fluorite CdF2 (Fm-3m), at 6 GPa by PBEsol => lowest zone-center optical phonon frequency (negative if imaginary) 256.1 cm-1, average lattice thermal conductivity at 300 K 7.455 W m⁻¹ K⁻¹, average κ_L at 300 K (isotopically pure) 7.498 W m⁻¹ K⁻¹; vs expt.: CdF2 (Fm-3m) at ambient pressure: thermal conductivity 4.4 W/(m K) (300 K, steady-state longitudinal heat flow)